At the r²SCAN+rVV10 level, europium orthosilicate in C222_1, No. 20 shows a maximum local magnetic moment of 6.76 μ_B, a Js of 1.64 T and an energetic preference for ferromagnetism over the lowest-lying alternative ordering of 9 meV per magnetic atom. As measured, Eu2SiO4 (P21/c) has an ordered moment of 6.45 μB (for Eu, saturation magnetization per Eu ion). As measured, Eu2SiO4 (orthorhombic, Pnma) has a saturation moment per atom of 1.86 μB (single crystal, 0 K).
At the r²SCAN+U level, Cs3Co2O5 (cesium cobalt oxide) in Cm, No. 8 (remark: the magnetic order is undecided) shows a maximum local magnetic moment of 2.87 μ_B, a Js of 0.05 T and an energetic preference for ferromagnetism over the lowest-lying alternative ordering of -287 meV per magnetic atom.
According to r2SCAN, the W-Ni-Al compound WNi6Al in P4/mmm, No. 123 has a formation enthalpy of -0.23 eV/atom.
At the r2SCAN level, I2 Mg2 Te1 in Ibam, No. 72 shows a net spin moment of 0.00 μ_B/atom.
According to r2SCAN, Rb2NaVO4 (rubidium sodium vanadium oxide) in P2_1/m, No. 11 has a calculated Eg of 4.41 eV.
According to PBEsol, AgMo6S8 in R-3 has a logarithmic average phonon frequency ω_log of 17.5 meV, a London magnetic penetration depth of the defect-free crystal of 153 nm, a ξ0 (clean limit) of 23 nm, a relative spread of the superconducting gap Δk across the Fermi surface of 23 % and a λep⟨(ħω)²⟩ of 417 meV².
According to r²SCAN+rVV10, Hg2SnSe4 in Pc has an elastic shear modulus of 15 GPa and a modulus of elasticity in tension of 39.1 GPa.
At the r²SCAN+rVV10 level, Cs4RaU3O12 (cesium radium uranium oxide) in Fmm2, No. 42 shows an elastic shear modulus of 23 GPa and a modulus of elasticity in tension of 60 GPa.
According to r2SCAN, Ce1 H1 N1 in F-43m, No. 216 has a net spin moment of 0.00 μ_B/atom.
At the PBE level, Sr2OsH6 (strontium osmium hydride) in Fm-3m, No. 225 shows a formation enthalpy of -0.57 eV/atom.
At the HSE06 level, Ba(BF4)2 in C2/m shows a mean atomic volume of 13.1 Å³ per atom. Measurements on Ba(BF4)2 (C2/m) find a volume of 12.61 Å³/atom (200 K, diffraction).
According to r2SCAN, NaFeS2 in P41212 has a calculated min. direct gap of 1.18 eV.